Computed values

## CaNO2Ta in Pmc21
SCAN results
energy of formation: -2.65 eV per atom

## fluorite CdF2
r2SCAN+D4 results
isotropic shear modulus: 35.2 GPa
isotropic Young's modulus: 95.8 GPa
isotropic Poisson's ratio: 0.361
elastic constant C11: 194 GPa
elastic constant C12: 76.1 GPa
elastic constant C13: 76.1 GPa
experimental value: shear modulus = 33 GPa, Poisson's ratio = 0.36 (fluorite, 295 K, Hill average of single-crystal constants, ultrasonic pulse), C11 = 186 GPa (fluorite, single crystal, 300 K, ultrasonic), C12 = 66.2 GPa (fluorite, single crystal, 295 K)

## bromellite (BeO)
HSEsol results
isotropic shear modulus: 168 GPa
isotropic Young's modulus: 406 GPa
isotropic Poisson's ratio: 0.211
elastic constant C11: 472 GPa
elastic constant C12: 134 GPa
elastic constant C13: 96.1 GPa
experimental value: shear modulus = 161.8 GPa (polycrystal, 298 K), Young's modulus = 310 GPa (wurtzite, ceramic, 298 K), Poisson's ratio = 0.26 (ceramic, 99.5% BeO), C11 = 470 GPa (bromellite), C12 = 126.5 GPa (single crystal, 300 K), C13 = 82 GPa (from X-ray data)

## LaIr2 in Fd-3m
vdW-DF2 results
volume: 21.2 Å³ per atom
experimental value: volume = 18.92 Å³/atom (diffraction)

## spinel Cr2MgO4
HSE06+D3 results
spin moment of Cr: 2.44 μB
experimental value: ordered moment = 2.2 μB (spinel, for Cr)

## Fe2(SeO3)3 in P63/m
PBE+U results
theoretical band gap: 2.17 eV

## ClFeO in Pmmn, on the r2SCAN+U+rVV10 structure
CAM-B3LYP results
theoretical band gap: 5.89 eV
experimental value: band gap = 1.9 eV

## perovskite CuF3K in I4/mcm
B3LYP results
highest phonon at Γ with LO-TO splitting: 538 cm⁻¹

## D022 Al3Ti in I4/mmm
r2SCAN0 results
volume: 15.5 Å³ per atom

## rock-salt NaBr in Fm-3m
DFT-PBEsol results
longitudinal speed of sound: 3.39 km/s
transverse speed of sound: 1.93 km/s
Debye temperature: 213 K
experimental value: longitudinal speed of sound = 3.355 km/s (rock salt, 295 K, Hill average of single-crystal elastic constants, ultrasonic pulse), transverse speed of sound = 1.885 km/s (298 K), Debye temperature = 225 K (measured at about half the Debye temperature)

## Cl5Hg7InS6 in P-1
r2SCAN+D4 results
lattice constant a: 7.438 Å
lattice constant b: 10.490 Å
lattice constant c: 13.809 Å
cell angle α: 109.07 degrees
cell angle β: 105.23 degrees
cell angle γ: 93.64 degrees

## cotunnite-type Br2Pb in Pnma
BLYP results
volume: 60.5 Å³ per atom
experimental value: volume = 30.34 Å³/atom (diffraction)

## NiS5Ta2 in Cmcm
revPBE+D3 results
energy of formation: -0.96 eV per atom

## BaGd2O5Zn in Pnma
HSE06+D3 results
electronic permittivity: 4.12

## stibiocolumbite (NbO4Sb)
PBE0 results
theoretical band gap: 4.46 eV
experimental value: band gap = 3.1 eV (powder, diffuse reflectance)

## wurtz-kesterite Li2Se4SnZn
BLYP results
volume: 27.0 Å³ per atom
experimental value: volume = 24.45 Å³/atom (296 K, diffraction)

## stibnite-type Bi2S3
vdW-DF2 results
energy of formation: -0.42 eV per atom
experimental value: formation enthalpy = -143.1 kJ/mol (298 K, tabulated standard enthalpy of formation)

## cubic Laves phase Al2Ce
r2SCANh results
net moment: 0.43 μB per atom

## CrP4 in C2/c
revPBE+D3 results
spin moment of Cr: 0.00 μB

## CdSb in Pbca
r2SCAN+D4 results
lattice constant a: 6.506 Å
lattice constant b: 8.291 Å
lattice constant c: 8.591 Å
experimental value: a = 6.47 Å (300 K, on the paper's own axes)

## In3Pd2 in P-3m1
vdW-DF3-opt2 results
volume: 20.1 Å³ per atom

## B1 BrRb
revPBE+D3 results
energy of formation: -1.82 eV per atom
experimental value: formation enthalpy = -395 kJ/mol, or -2.05 eV/atom (NaCl type)

## trirutile CoO6Sb2
r2SCAN0 results
energy of formation: -1.69 eV per atom

## orthorhombic GeS2 in Fdd2
r2SCAN-L results
volume: 26.5 Å³ per atom
experimental value: volume = 24.82 Å³/atom (diffraction)